DFT results

NaLu$_{2}$HF$_{6}$ in P3 by an estimate of Ce³⁺'s light (PBEsol ΔSCF and a learned potential's force constants) => estimated Ce³⁺ Stokes shift 0.50 eV, estimated FWHM of each of the two Ce³⁺ emission bands at 300 K 356 meV